DFT results

orthorhombic MoGaB₄ [No. 71]
functional: PET-OMat-S (machine-learned potential)
remark: without LO-TO splitting
highest zone-center phonon: 943 cm-1

rhombohedral Mg₂Cu₃Bi [No. 166]
functional: r2SCAN+D3(BJ)-ATM
computed band gap: 0.00 eV

Ba2SrWO6 [C2/m]
functional: vdW-DF
formation energy: -3.16 eV/atom

orthorhombic NbVN₂ [No. 44], [001] axis strained uniaxially by +1.2%
functional: PBEsol
lattice constant a: 2.835 Å
lattice constant b: 5.483 Å
lattice constant c: 4.963 Å
density: 7.399 g/cm³
mean distance to the nearest neighbour: 2.117 Å
shortest distance from Nb to its first shell of neighbours: 2.130 Å

MgCdHg2S4 [I-42m]
functional: PBEsol
remark: doubtful
mean electronic relative permittivity: 7.397
long-wavelength refractive index (mean over directions): 2.720

cubic CaAg₂In [No. 225]
functional: HSE06
volume: 22.0 Å³/atom

Na3Sr3P2Sb [P-62m]
functional: vdW-DF2
bulk modulus: 34 GPa

Sc2TiGaO [P4/mmm]
functional: HSE06
bulk modulus: 113 GPa

tetragonal Rb₂PdF₅ [No. 123], under biaxial strain of -2.4% in the (100) plane
functional: PBEsol
volume: 18.6 Å³/atom

HfTi2Te6 [P-31m]
functional: r2SCAN+rVV10
formation energy: -0.87 eV/atom

hexagonal NaBeAs [No. 187]
functional: PBEsol
hole mass (harmonic mean over directions): 0.516 m_e
shear modulus (Hill average): 29.22 GPa
Young's modulus (Hill average): 72.46 GPa
elastic constant C11: 157.9 GPa
elastic constant C12: 37.02 GPa

tetragonal CaNiSiGe₂ [No. 107], in the CaPtSiGe₂ lattice
functional: AM05
density of states within about 0.2 eV of the Fermi level: 0.386 states/eV per atom

orthorhombic Ti₃WCN [No. 44]
functional: rev-vdW-DF2
density of states within about 0.2 eV of the Fermi level: 0.449 states/eV per atom

tetragonal ordered CuSn₀.₅Si₀.₅S₂ [No. 121]
functional: r2SCAN
hole mass (harmonic mean over directions): 0.507 m_e

LaNi2P2 [I4/mmm], at 5 GPa
functional: optB88-vdW
volume: 15.3 Å³/atom
experimental value: LaNi2P2 (I4/mmm) at ambient pressure: volume 15.47 Å³/atom (diffraction)

trigonal LaMnNbO₆ [No. 149]
functional: PBEsol
formation energy: -2.69 eV/atom

zinc blende beryllium selenide [No. 216], under +2.25% shear between [001] and [110]
functional: HSE06+BSE
refractive index at 589 nm with excitons: 2.637

monoclinic C₂Cl₄S₂ [No. 14], under 3 GPa pressure
functional: GW (G0W0@HSE06)
computed band gap: 5.36 eV

rhombohedral BaNi₃ [No. 166], [0001] axis strained uniaxially by +2%
functional: r2SCAN
lattice constant a: 4.077 Å
density: 6.668 g/cm³
mean distance to the nearest neighbour: 2.505 Å
mean transverse strain: -0.159 %

Al2PBi [I-42d], +3% uniaxial strain along [001]
functional: HSE06
computed band gap: 1.59 eV

monoclinic Li₃SbSe₃S [No. 8]
functional: PBEsol
mean electronic relative permittivity: 5.763
long-wavelength refractive index (mean over directions): 2.401

orthorhombic scandium(III) selenide (Sc₂Se₃) [No. 71], +1% strain along [010], no Poisson relaxation
functional: PET-OMat-S (machine-learned potential)
energy relative to the unstrained cell: 1.024 meV/atom
uniaxial stress, positive in tension: 1.309 GPa

orthorhombic ordered Cd₀.₂Hg₀.₆Zn₀.₂Se [No. 44], under 2 GPa pressure
functional: r2SCAN
lattice constant a: 4.224 Å
lattice constant b: 4.224 Å
lattice constant c: 30.23 Å
density: 7.231 g/cm³
mean distance to the nearest neighbour: 2.578 Å
shortest distance from Cd to its first shell of neighbours: 2.617 Å

K2NiF4-type rubidium tetrafluorozincate
functional: rSCAN
remark: doubtful: it includes the strain energy of another functional's geometry
formation energy: -2.84 eV/atom